Computed values

At the PET-MAD-S 1.6 (machine-learned potential) level, HgCu2S2Te (P3m1) shows a V/N of 22.1 Å3/atom.

At the DFT (r2SCAN) level, K2Li2SeTe (P4mm) (uniaxial strain ε = +1.2% along [110]) shows a V/N of 27.4 Å3/atom.

According to DFT-PBEsol, Fr2BaSrF6 (Fm-3m) (remark: doubtful) has a harmonic average of the effective mass of holes over crystal directions of 1.418 mₑ.

At the DFT (r2SCAN) level, Ti2PdN (R3m) shows a density of states within about 0.2 eV of the Fermi energy of 0.778 states/eV per atom, a mean Fermi speed of 2.379 10⁵ m/s, a direction-averaged ωp of 3.221 eV, a Drude plasma frequency for light polarized in the basal plane of 3.697 eV, a bare c-axis plasma frequency ωp,c of 1.947 eV and an orientationally averaged ρλ figure of merit of 13.65 10⁻¹⁶ Ω m².

At the DFT-PBEsol level, Mg2Cd3Te5 (R3m) ((10-10) in-plane biaxial strain of -1%) shows a frequency of the lowest Γ-point optical mode (negative values denote imaginary frequencies) of 19.48 cm^-1.

At the AM05 level, RhPt3 (Pm-3m) shows a density of states within about 0.2 eV of the Fermi energy of 1.749 states/eV per atom and a mean Fermi speed of 3.590 10⁵ m/s.

According to RPA@r2SCAN, Ti2SiC (R3m) has a formation energy from the elements of -0.75 eV atom⁻¹.

At the DFT-PBEsol level, MoCoRh5Al (Pmmm) shows a density of states within about 0.2 eV of the Fermi energy of 0.759 states/eV per atom, a polycrystalline shear modulus in the Voigt-Reuss-Hill approximation of 142.3 GPa, a VRH Young's modulus of 363.4 GPa, a Poisson's ratio from the Hill-averaged bulk and shear moduli of 0.277, a longitudinal wave velocity of the polycrystalline aggregate of 6.494 km s⁻¹ and an aggregate shear-wave velocity VS of 3.608 km s⁻¹.

At the DFT-PBEsol level, Ti2W7 (P-3m1) shows a frequency of the lowest Γ-point optical mode (negative values denote imaginary frequencies) of 104.7 cm^-1, a ρph(300 K) in the ab plane of 7.303 μΩ·cm, a phonon contribution to the c-axis resistivity at 300 K of 9.646 μΩ·cm, an e-ph coupling constant of 0.308 and a 300 K electron mean free path of 11.17 nm.

At the HSE06+D3(BJ) level, AgGeSeS2 (C2/m) ((001) in-plane biaxial strain of +1.5%) shows a V/N of 22.3 Å3/atom.

In the lab, unstrained NbB (Cmcm) shows a volume of 11.39 Å³/atom (diffraction). At the DFT (r2SCAN) level, CrB-type NbB ((001) in-plane biaxial strain of -0.8%) shows a V/N of 11.3 Å3/atom.

According to DFT (r2SCAN), HfZr2TiN4 (P-6m2) has a V/N of 11.3 Å3/atom.

According to MS-PBEl, KCaI2Br (P1) has a CBM effective mass of 0.38 mₑ.

At the optB88-vdW level, ScPtAgIn (F-43m) shows a formation energy from the elements of -0.65 eV atom⁻¹.

At the PET-MAD-S 1.6 (machine-learned potential) level, Sc2PS (C2/m) shows a V/N of 18.3 Å3/atom.

According to optB86b-vdW, Sc4SSe3Te2 (R3m) (at the lattice parameters of In4SSe3Te2) has a calculated band-gap energy of 0.80 eV.